DFT results

r2SCAN+SOC run on Pd5SnP (space group P4/mmm) finished: DOS within ~0.4 eV of EF = 0.393 states/eV per atom
PBEsol+DMFT run on trigonal Fe₆Co₅Pd (space group P3̄m1), Ir_Co center (site 3 of 3), 1 in every 15 substituted finished: maximum long-time d-shell magnetic moment in the paramagnetic phase = 2.510 μB, maximum equal-time d-shell moment = 2.738 μB
PBEsol+DMFT run on monoclinic KNaRu₂O₆ (space group C2/c) (remark: not the ground state) finished: computed bandgap = 0.3 eV
r2SCAN+SOC run on orthorhombic ScPtIn₂ (space group Cmcm), Ag_In center, 1 in every 16 substituted (remark: doubtful: it includes the strain energy of another functional's geometry) finished: ΔE_sub = 0.7 eV
PET-MAD-S 1.6 (machine-learned potential) run on trigonal Mo₇RuN₈ (space group P3m1), C_N center (site 4 of 4), 1 in every 16 substituted finished: ΔE_sub = 1.1 eV
r2SCAN run on monoclinic Ta₂PtPd₄ (space group C2/m), (100) face, 13.3-Å-thick slab finished: average nearest-neighbor distance ⟨dNN⟩ = 2.678 Å, height difference between the highest and lowest nuclei in the film = 12.50 Å, separation of the closest pair of atoms = 2.598 Å
MACE-MPA-0 (machine-learned potential) run on orthorhombic MnCo₃B₂ (space group Fmm2), Co_B× center, supercell size: 36 atoms, reference: pure elements finished: defect formation enthalpy ΔHf = 2.5 eV
HSE06 run on Fe2CoAl (space group F-43m) (remark: doubtful: it includes the strain energy of another functional's geometry) finished: formation energy = -0.1 eV/atom
PBEsol run on tetragonal Cu₃BiSe₄ (space group I4̄2m), Sn_Bi center, 1 in every 4 substituted finished: DOS within ~0.4 eV of EF = 0.519 states/eV per atom
r2SCAN run on Sn2GeSi (space group P-3m1), neutral Ge-on-Sn antisite (next to 1 Ge and 3 Sn), 32-atom cell finished: DOS within ~0.4 eV of EF = 0.200 states/eV per atom
BEEF-vdW run on rhombohedral Ba₄ZrTaRu₂O₁₂ (space group R3̄m) finished: net magnetization = 0.1 μB per atom
PBEsol run on tetragonal LaMnRuP₂ (space group I4̄m2), (100) face, 10.0-Å-thick slab finished: DOS within ~0.2 eV of EF = 0.830 states/eV per atom, spin polarization P close to the Fermi level = -9.47 %, largest on-site spin moment = 2.184 μB
PET-OMat-S (machine-learned potential) run on tetragonal Ta₈VCrC₈ (space group P4/m) finished: polycrystalline shear wave velocity = 3.330 km/s, elastic-constant Debye temperature TD = 483.3 K
BEEF-vdW run on orthorhombic Pb₄SnTe₅ (space group Immm), Cuᵢ× center, supercell size: 30 atoms, reference: pure elements (remark: doubtful: it includes the strain energy of another functional's geometry) finished: defect formation enthalpy ΔHf = 1.3 eV
SCAN+rVV10 run on NiAs-type AlP (space group P63/mmc), Ir substituting for Al, 4.17% Ir finished: DOS within ~0.4 eV of EF = 0.127 states/eV per atom
HSE06 run on alpha-lead chloride finished: computed minimum direct band gap = 4.259 eV; vs measured: band gap = 4.86 eV (probably a direct gap, at an unstated temperature, from optical spectra, on microcrystals embedded in NaCl)
PBEsol run on Hf3Ta4NbC8 (space group Cm), P substituting for C (site 2 of 8), 1 in 24 finished: ΔE_sub = 1.1 eV
PBEsol run on Co3Ni2ZnSi9 (space group C2/c), far pair (remark: doubtful: the cell, or its vacuum, may be too small for this result) finished: pair binding energy (negative = bound) = 0.190 eV
HSE06 run on metacinnabar (mercury sulfide), Ge_Hg center, 1 in every 16 substituted finished: computed width of the largest electronic gap close to EF = 0.685 eV, computed E_LUMO − E_HOMO = 0.685 eV; vs measured: HgS (F-43m): optical gap = 0.54 eV (film, absorption edge from transmission and reflection)
HSE06 run on tetragonal Mg₂SnSiAs₄ (space group I4̄) finished: computed width of the largest electronic gap close to EF = 1.911 eV, computed E_LUMO − E_HOMO = 1.911 eV
PBEsol run on trigonal Al₃NP₂ (space group P3m1), P_Al× center (site 2 of 6), supercell size: 36 atoms, reference: pure elements finished: defect formation enthalpy ΔHf = 2.0 eV
r2SCAN+rVV10 run on triclinic W₂Sn₂Te₃S₅ (space group P1) (remark: doubtful: the cells may differ in a second way, such as a distortion that only some of them made, so their differences needn't come from the stated change) finished: incompressibility = 30 GPa
HSEsol run on MgYAuAg, (110) surface slab, approx. thickness 7 Å, In instead of the outermost Ag finished: work function Φ = 3.9 eV
mBEEF run on Cu2SiS3 (space group Cmc21), (100) surface, 5.4 Å film (remark: doubtful: it includes the strain energy of another functional's geometry) finished: specific surface energy = 0.2 J/m²